Simulation summary

[AM05] Ti3MoC2N2 [Cmmm]: volume = 9.6 Å^3/atom
[r²SCAN] TiNb₄ [Fmmm, no. 69]: lattice parameter a = 3.301 Å, b = 4.566 Å, c-axis length = 23.62 Å, volumetric mass density = 7.825 g/cm3, avg. NN distance r_NN = 2.817 Å, mean bond length at the Ti site for 8-fold coordination = 2.832 Å
[HSE] Cs2SiCl4Br2 [I4/mmm]: volume = 33.2 Å^3/atom
[HSE03] BaCuZnSn [R3m, no. 160] (remark: without LO-TO splitting): ω_max(Γ) = 167 cm-1
[r²SCAN] TaNb₂N₃ [P4/mmm, no. 123] (remark: without LO-TO splitting): ω_max(Γ) = 544 cm-1
[GGA-PBEsol] α′-Ag3In [Pm-3m], +1.8% shear strain between [110] and [001]: mean density of states in a window of roughly ±0.2 eV centred on E_F = 0.295 states/eV per atom, mean Fermi velocity ⟨v_F⟩ = 12.19 10⁵ m/s, energy relative to the unstrained structure = 0.067 meV atom⁻¹, shear stress = 0.346 GPa
[PBEsol+SOC] VPbO2 [R-3m], +2% uniaxial strain along [11-20], other dimensions held: magnetization M = 0.44 μ_B/atom
[GGA-PBEsol] HfNbV2C4 [P2/m] (remark: without LO-TO splitting): ω_max(Γ) = 716 cm-1
[GGA-PBEsol] La₂SSe₂ [Immm, no. 71]: effective mass of electrons = 0.65 mₑ
[MACE-MPA-0 (machine-learned potential)] ordered Sc₀.₅In₀.₅N [R3m, no. 160]: arithmetic mean of the Voigt and Reuss shear moduli = 40.37 GPa, modulus of elasticity (Hill average) = 108.5 GPa, C11 = 193.6 GPa, C12 = 95.28 GPa, C13 = 75.32 GPa, C33 = 167.3 GPa
[MACE-MPA-0 (machine-learned potential)] ScMnCo₄ [F-43m, no. 216]: formation energy from the elements = -0.18 eV/atom
[DFT-LDA] Y₂Ge₂O₇ [C2/m, no. 12], (001) in-plane biaxial strain of +1%: volume = 13.5 Å^3/atom; vs expt.: unstrained Y2Ge2O7 (P41212): volume = 13.02 Å³/atom (diffraction)
[r2SCAN+rVV10] Ti₂MoS₅Se [P3m1, no. 156]: formation energy from the elements = -1.26 eV/atom
[HISS+SOC] ordered InAs₀.₈Sb₀.₂ [I-4m2, no. 119]: calculated lowest direct bandgap = 0.416 eV, directionally averaged hole effective mass (harmonic mean) = 0.069 mₑ
[r2SCAN+D3(BJ)+SOC] AlBrI₂ [P-1, no. 2]: formation energy from the elements = -1.14 eV/atom
[GW (G0W0 from HSE06)] RbLiMgSe₂ [I-4m2, no. 119]: calculated lowest direct bandgap = 4.635 eV
[GGA-PBEsol] Sn₇Se₄Te₃ [R3m, no. 160]: formation energy from the elements = -0.38 eV/atom
[HISS] CaIn₂SnO₆ [R3, no. 146], pressure: 6 GPa: lowest optical phonon frequency at Γ (imaginary shown as negative) = 146.9 cm-1
[r²SCAN] orthorhombic CrB: mean density of states in a window of roughly ±0.2 eV centred on E_F = 0.605 states/eV per atom, mean Fermi velocity ⟨v_F⟩ = 3.622 10⁵ m/s
[r²SCAN] TaW₂S₄ [C2/m, no. 12], fixed VW₂S₄ cell: avg. NN distance r_NN = 2.432 Å, average nearest-neighbor distance at the 6-coordinate Ta site = 2.493 Å
[GGA-PBEsol] L21 NbCo₂Al, +4.5% shear, axes [001] and [110]: mean density of states in a window of roughly ±0.2 eV centred on E_F = 0.376 states/eV per atom, mean Fermi velocity ⟨v_F⟩ = 2.975 10⁵ m/s, electron spin polarization in an energy window around E_F = 45.25 %, largest atomic spin magnetic moment = 1.010 Bohr magnetons, energy relative to the unstrained structure = 10.03 meV atom⁻¹, shear stress = 5.551 GPa; vs expt.: unstrained NbCo2Al (Fm-3m): ordered moment = 0.67 μB (for Co)
[PBE0] Zn2SiO4 [I-42m]: calculated band gap = 5.31 eV; vs expt.: Zn2SiO4 (willemite, R-3): band gap = 5.4 eV
[r²SCAN] ordered CuIn₀.₅Ga₀.₅O₂ [C2/m, no. 12] (remark: without LO-TO splitting): ω_max(Γ) = 699 cm-1
[r²SCAN] BaPtS [P6₃/mmc, no. 194]: formation energy from the elements = -1.32 eV/atom